r²SCAN+rVV10 predicts that C<sub>14</sub>H<sub>12</sub>ClNO<sub>2</sub> in P-1 has an EFG V<sub>zz</sub> (N) of -7.58 ×10²¹ V/m², an asymmetry parameter of the electric field gradient at N of 0.24, an abs(C<sub>Q</sub>) for N of 3.75 MHz, a N NQR frequency ν<sub>NQR</sub> (highest line) of 3.03 MHz, an EFG V<sub>zz</sub> (Cl) of 34.6 ×10²¹ V/m² and an asymmetry parameter of the electric field gradient at Cl of 0.12.
r2SCAN gives CoPtCu in Pmmn an enthalpy of formation of -0.1 eV/atom.
r2SCAN gives La<sub>3</sub>Pd<sub>7</sub>Ge<sub>4</sub> in C2/m an optical absorption per unit volume of a small spherical particle in water between 400 and 700 nm of 16 μm²/μm³ and an optical absorption per unit volume of a small spherical particle in water between 700 and 1350 nm of 6.4 μm²/μm³.
r2SCAN predicts that K2MoI4O14 in C2/c has an EFG V<sub>zz</sub> (K) of 1.75 ×10²¹ V/m², an asymmetry parameter of the electric field gradient at K of 0.76, an abs(C<sub>Q</sub>) for K of 2.55 MHz, a K NQR frequency ν<sub>NQR</sub> (highest line) of 1.40 MHz, an EFG V<sub>zz</sub> (Mo) of 6.26 ×10²¹ V/m² and an asymmetry parameter of the electric field gradient at Mo of 0.62.
r²SCAN+rVV10 predicts that Y(HSeO<sub>3</sub>)(SeO<sub>3</sub>)·2H<sub>2</sub>O in P2<sub>1</sub>2<sub>1</sub>2<sub>1</sub> has a rate of change of the band gap with pressure of -3.2 meV/GPa, a calculated bandgap volume deformation potential α<sub>V</sub> of 0.12 eV, a calculated derivative of the smallest direct gap with respect to ln V of 0.15 eV and a hydrostatic bulk modulus of 37.1 GPa.
r2SCAN predicts that Ca<sub>4</sub>ZrTi<sub>3</sub>Si<sub>4</sub>O<sub>20</sub> in P-1 has an EFG V<sub>zz</sub> (Zr) of -12.4 ×10²¹ V/m², an asymmetry parameter of the electric field gradient at Zr of 0.44, an abs(C<sub>Q</sub>) for Zr of 52.8 MHz and a Zr NQR frequency ν<sub>NQR</sub> (highest line) of 15.3 MHz.
HSE06 predicts that BaZr(PO4)2 in P-3 has a calculated smallest direct gap of 6.28 eV and a calculated band-gap energy (incl. SOC) of 6.22 eV.
r²SCAN+rVV10 shifted to the HSE06 gap gives C<sub>26</sub>H<sub>8</sub>F<sub>2</sub>N<sub>4</sub>S<sub>4</sub> in P-1 a n (λ = 589 nm, E at 50° to c) of 0.98, a refractive index at 589 nm for light polarized at 38° to b of 1.38 and a refractive index for 589 nm light polarised at an angle of 38° to the a-axis of 2.28.
HSE06 predicts that Y<sub>2</sub>Si<sub>4</sub>CN<sub>6</sub> in P2<sub>1</sub>/c has a calculated smallest direct gap of 4.38 eV and a calculated band-gap energy (incl. SOC) of 4.35 eV.
r2SCAN predicts that YIr<sub>2</sub>B<sub>2</sub>C in I4/mmm has a shortest B–C bond length of 1.50 angstrom, a shortest Ir–B bond length of 2.20 angstrom and a shortest Y–C bond length of 2.67 angstrom.
r2SCAN predicts that AlSnO(BO3) in Pnma has a calculated energy band gap of 3.1 eV. Experiment gives AlSnO(BO3) (Pnma) a band gap of 3.69 eV (powder, UV/Vis diffuse reflectance).
r²SCAN+U predicts that Rb2Ni2PoO6 in C2/m has an abs(C<sub>Q</sub>) for Ni of 2.60 MHz, a Ni NQR frequency ν<sub>NQR</sub> (highest line) of 1.31 MHz, an EFG V<sub>zz</sub> (Po) of 10.6 ×10²¹ V/m² and an asymmetry parameter of the electric field gradient at Po of 0.08.
HSE06 predicts that Cs2Pu2Cl7 in Cmmm has a calculated energy band gap of 0.0 eV.
r²SCAN+rVV10 gives HgGeS in P3m1 an EFG V<sub>zz</sub> (Ge) of -9.37 ×10²¹ V/m², an asymmetry parameter of the electric field gradient at Ge of 0.00, an abs(C<sub>Q</sub>) for Ge of 44.4 MHz, a Ge NQR frequency ν<sub>NQR</sub> (highest line) of 7.40 MHz, an EFG V<sub>zz</sub> (S) of -2.39 ×10²¹ V/m² and an asymmetry parameter of the electric field gradient at S of 0.00.
r2SCAN gives Zr<sub>2</sub>Ti<sub>3</sub>Ru in R-3m an average Bader volume of Zr of 19.1 Å3, an average Bader volume of Ti of 14.6 Å3 and an average Bader volume of Ru of 27.4 Å3.
r2SCAN gives TaPtB in Cmcm an average Bader volume of Ta of 11.7 Å3, an average Bader volume of Pt of 17.6 Å3 and an average Bader volume of B of 8.5 Å3.